Calculated properties

formula; space group; case; lab value; functional; remark; result
double perovskite MoZnBa₂O₆; -; neutral missing Zn atom, periodic cell with 40 atoms; -; DFT-LDA; doubtful: the moment doesn't fit the electron count, so bands are partly filled on this k-mesh; "net spin moment of the cell 1.695 μB; largest spin moment on one atom 0.150 μB"
Ca₂SbCl(112̄0) slab; P3m1; film thickness 6.9 Å; -; DFT (PBE); doubtful: it includes the strain energy of another functional's geometry; surface energy 0.52 J/m2
Nb₂Ta₂HfC₅; Cm; neutral missing Nb atom (site 2 of 2), periodic cell with 30 atoms; -; r2SCAN meta-GGA; -; density of states within about 0.4 eV of the Fermi level 0.251 states/eV per atom
Sc2YInAl2N6; P1; C substituting for N (site 2 of 6), 5.56% C; -; r2SCAN+rVV10; -; "net spin moment of the cell 1 μB; largest spin moment on one atom 0.405 μB"
Pb₄S₂SeTe; R3m; neutral missing S atom (site 2 of 2), biaxially strained by -2% in the (0001) plane, cell of 32 atoms; -; PW91; -; "net spin moment of the cell 0.001 μB; largest spin moment on one atom 0.000 μB"
Ga₂PAs; F4̄3m; -; -; DFT (PBEsol); -; lattice constant a 11.09 Å
HgCd₂STe₂(010) slab; Imm2; film thickness 4.5 Å; -; WC; -; ionization energy 5.25 eV
B20 NiSi; P213; (001) surface, 6.8 Å film; NiSi (Pnma): work function 4.82 eV; DFT (PBEsol); -; work function 4.57 eV
GaInAsP(010) slab; Pmc2₁; film thickness 14.3 Å; -; DFT (PBE); -; electron affinity 4.10 eV
SnTiSe₄; P2/m; -; -; PBE+D3(BJ); -; "lattice constant a 5.823 Å; lattice constant b 3.641 Å; lattice constant c 6.606 Å; density 5.719 g/cm³; mean distance to the nearest neighbour 2.596 Å; β of the conventional cell 90.28 °"
cubic boron nitride(110) slab; -; film thickness 6.4 Å; BN (cubic, F-43m): electron affinity -0.3 eV; MS2; -; electron affinity 4.03 eV
MoWN₂; Pmm2; -; -; r2SCAN meta-GGA; -; density of states within about 0.4 eV of the Fermi level 0.524 states/eV per atom
hcp Cd; P63/mmc; (10-11) surface, 14.3 Å film; -; DFT (PBEsol); doubtful: the cells may differ in a second way, such as a distortion that only some of them made, so their differences needn't come from the stated change; density of states within about 0.2 eV of the Fermi level 0.314 states/eV per atom
NbW2; Fmmm; (010) surface, 11.4 Å film; -; DFT (PBE); -; surface energy 2.92 J/m2
NiCoFe₂B₂(110) slab; Fmm2; film thickness 5.3 Å; -; PET-OMat-S (machine-learned potential); -; surface energy 2.51 J/m2
CsTlBi2O4; C2; -; -; HSE06@PBE; -; calculated band gap 3.39 eV
MoAl₇; Pm3̄; -; -; DFT (PBE); -; density of states within about 0.4 eV of the Fermi level 0.302 states/eV per atom
lanthanum tritelluride (LaTe₃); Cmcm; 2D sheet, 1L nanosheet; -; PBE+D3(BJ); doubtful; cleavage energy 0.53 J/m2
TiPtSi; F-43m; (110) surface, 4.2 Å film; -; optB88-vdW; doubtful: it includes the strain energy of another functional's geometry; surface energy 2.19 J/m2
Ga₂InAsSb₂; Cm; neutral Ga antisite on the In site (site 1 of 2), periodic cell with 36 atoms; -; DFT (PBEsol); -; "mean outward shift of the defect site's first shell of neighbours -0.131 Å; largest shift of a host atom 0.151 Å"
Al₃Rh₂Ir; C2/m; Cd-on-Al substitution (next to 2 Ir and 6 Rh), 1/12 substitution; -; PET-OMAD-S (machine-learned potential); -; substitution energy 2.18 eV
HfTi2N3; I4/mmm; -; -; DFT (PBEsol); -; "elastic constant C33 579.4 GPa; elastic constant C44 144.1 GPa; Poisson's ratio (Hill average) 0.237; longitudinal speed of sound in a polycrystal 7.807 km/s; transverse speed of sound in a polycrystal 4.586 km/s; elastic Debye temperature 699.4 K"
Ge₃C; P3m1; -; -; DFT (PBEsol); -; "lattice constant a 3.603 Å; lattice constant c 12.21 Å; density 5.563 g/cm³; mean distance to the nearest neighbour 2.124 Å; shortest distance between two atoms 1.991 Å"
SnSi₂CGe₂; Imm2; -; -; DFT-LDA; -; density of states within about 0.4 eV of the Fermi level 0.198 states/eV per atom
ZrTiTe4; P2/m; -; -; PBE+D3(BJ); -; density of states within about 0.2 eV of the Fermi level 0.381 states/eV per atom
GeBi₂Te₄; R3m; 2D sheet, 2L; -; DFT-LDA; doubtful; work function 4.42 eV
Zn₂MgO₃; P3m1; -; Zn2MgO3 (alloy, P63mc): band gap 3.99 eV (film, optical transmission); DFT-LDA; -; "calculated widest gap near the Fermi level 1.299 eV; calculated gap between filled and empty levels 1.299 eV"
Sr₄Te₃S; Pm3̄m; -; -; r2SCAN0; -; calculated band gap 3.52 eV
ScIn3Al2N6; P3m1; neutral N vacancy (next to 3 Al and 1 In), 36-atom cell, from the pure elements; -; MACE-MPA-0 (machine-learned potential); -; formation energy 3.11 eV
corundum V2O3; R-3c; (0001) surface, 4.7 Å film; -; DFT (PBEsol); -; net magnetic moment 0.76 μB/atom
α-SnO; P4/nmm; neutral H interstitial, 32-atom cell; -; PBE+D3(BJ); -; largest shift of a host atom 0.510 Å
HgCd₄S₅(112̄0) slab; R3m; film thickness 6.2 Å; -; DFT (PBEsol); -; electron affinity 4.26 eV